Calculated properties

hexagonal close-packed Re by GGA-PBE -> lattice parameter a 2.772 angstrom, length of lattice vector c 4.487 angstrom, mass density 20.71 g cm⁻³, average nearest-neighbor distance 2.756 angstrom [expt.: a = 2.761, c = 4.458 Å (hcp, X-ray diffraction), density = 21.02 g/cm³ (given as specific gravity)]
trigonal SnBrI in P3m1, lattice parameters set to PbBrI values by SCAN -> calculated smallest direct gap 2.215 eV
orthorhombic Cu3AsS4 in Pmn21, (001) biaxial strain, ε = +0.8% by PBEsol0 -> calculated smallest direct gap 1.656 eV [expt.: unstrained Cu3AsS4 (Pmn21): smallest direct gap = 1.44 eV (optical and photocurrent spectra)]
monoclinic GeCSe4 in C2/m by r²SCAN -> calculated VBM–CBM gap 0.47 eV
tetragonal ZrTiO4 in I-4m2, (001) biaxial strain, ε = +1% by PBEsol+D3(BJ)-ATM -> cell volume per atom 12.7 Å³ per atom
t-Te, [1-100] axis strained uniaxially by +1% by PBE+D3(BJ) (remark: without LO-TO splitting) -> highest phonon wavenumber at q = 0 (without LO–TO splitting) 128 1/cm [expt.: unstrained Te (crystalline tellurium (helical chains), P3121): highest zone-centre phonon = 144 cm⁻¹ (Raman spectroscopy)]
Ge5SiP6, isolated sheet, in-plane εxx = εyy = +2.4% by GGA-PBEsol -> electron affinity (EA) 4.26 eV
NaLiNb2O6 in R3, -0.8% uniaxial strain along [0001] by GLLB-SC -> conduction-band effective mass 1.60 m0
cubic LaH2 in Fm-3m, lattice parameters set to LuH2 values by PBEsol+SOC -> D(E) averaged from about 0.2 eV below to about 0.2 eV above EF 0.221 states/eV per atom, mean magnitude of the group velocity on the Fermi surface 7.200 10⁵ m/s
ZrPN3 in Amm2, on the lattice of TiPN3 by GW (G₀W₀@PBEsol) -> calculated VBM–CBM gap 1.99 eV
trigonal Cd2SeTe in P3m1, under biaxial strain of +3% in the (0001) plane, other dimensions fixed by r²SCAN -> calculated VBM–CBM gap 0.62 eV
zinc-blende CdTe in F-43m, -1.5% biaxial strain in the (001) plane by Stillinger-Weber (force field) -> energy relative to the unstrained structure 2.312 meV atom⁻¹, average in-plane stress (tensile positive) -0.728 GPa
In2SbAl2As5 in R3m by GGA-PBEsol -> D(E) averaged from about 0.2 eV below to about 0.2 eV above EF 0.272 states/eV per atom
hexagonal Os in P63/mmc by GGA-PBEsol -> cell volume per atom 13.9 Å³ per atom [expt.: volume = 13.99 Å³/atom (diffraction)]
orthorhombic Ta2S5 in Pmmn by MACE-MPA-0 (machine-learned potential) (remark: doubtful: it relaxed to a cell whose proportions differ from the given one's by over 8%; without LO-TO splitting) -> highest phonon wavenumber at q = 0 (without LO–TO splitting) 498 1/cm
orthorhombic AgAuTe in Cmcm, -4.5% strain along [001], no Poisson relaxation by GGA-PBEsol -> average nearest-neighbor distance 2.700 angstrom, minimum distance from Au to its nearest neighbors 2.694 angstrom, first-shell Au bond distance (max.) 2.906 angstrom
rhombohedral SnSi6C7 in R3m, at 4 gigapascals by GGA-PBE -> cell volume per atom 11.1 Å³ per atom
tetragonal TiSiC2 in P-4m2 by GGA-PBE -> mass density 3.494 g cm⁻³, average nearest-neighbor distance 1.950 angstrom, lattice parameter a 3.200 angstrom, length of lattice vector c 4.639 angstrom, ⟨d⟩ from the Ti site to its 4 NNs 2.034 angstrom
hexagonal La2O3 in P-3m1, [11-20] axis strained uniaxially by +3% by MACE-MPA-0 (machine-learned potential) -> energy relative to the unstrained structure 2.413 meV atom⁻¹, uniaxial stress σ (positive in tension) 1.609 GPa
rhombohedral GeSi7 in R3, (0001) biaxial strain, ε = -0.5% by GGA-PBE (remark: doubtful) -> D(E) averaged from about 0.2 eV below to about 0.2 eV above EF 0.108 states/eV per atom
monoclinic Ru3Ga4 in C2/m by PET-MAD-S 1.6 (machine-learned potential) -> Hill-averaged shear modulus GH 34.71 GPa, E_Hill 94.88 GPa
rhombohedral PbC in R-3m by GGA-PBEsol -> D(E) averaged from about 0.2 eV below to about 0.2 eV above EF 0.334 states/eV per atom, mean magnitude of the group velocity on the Fermi surface 7.958 10⁵ m/s
α-BeI2 in Ibam by rev-vdW-DF2 -> cell volume per atom 34.1 Å³ per atom [expt.: volume = 34.29 Å³/atom (diffraction)]
tetragonal Ba2AlTaO6 in P4/mmm, (100) biaxial strain, ε = -2% by vdW-DF-C09 -> conduction-band effective mass 0.40 m0
rhombohedral InAlN2 in R-3m by GGA-PBEsol -> cell volume per atom 10.4 Å³ per atom
WMoSe4, sheet, -0.5% biaxial strain in its plane by Stillinger-Weber (force field) -> energy relative to the unstrained structure 0.755 meV atom⁻¹, mean in-plane 2D stress (positive = tensile) -0.758 N/m
monoclinic AlIn5SbAs5 in Pm by GGA-PBE (remark: doubtful: it includes the strain energy of another functional's geometry) -> formation energy from the elements -0.23 eV per atom
tetragonal TiSe2 in P42/nmc, lattice parameters set to ZrSe2 values by LDA (remark: doubtful) -> D(E) averaged from about 0.2 eV below to about 0.2 eV above EF 0.336 states/eV per atom
orthorhombic SnSiO4 in Cmmm by rev-vdW-DF2 -> cell volume per atom 10.3 Å³ per atom
Ni6GaBi in Pmm2 by BLYP -> D(E) averaged from about 0.2 eV below to about 0.2 eV above EF 0.786 states/eV per atom
rhombohedral In4P2AsBi in R3m by GFN1-xTB (tight binding) -> second-order elastic constant C44 14.50 GPa, νH 0.364, longitudinal acoustic velocity (polycrystalline average) 3.666 km s⁻¹, S-wave velocity of the polycrystalline material 1.696 km s⁻¹, Debye temperature from elastic constants 182.7 K
orthorhombic Ag5CuGaSn in Pmm2 by GGA-PBEsol -> D(E) averaged from about 0.2 eV below to about 0.2 eV above EF 0.273 states/eV per atom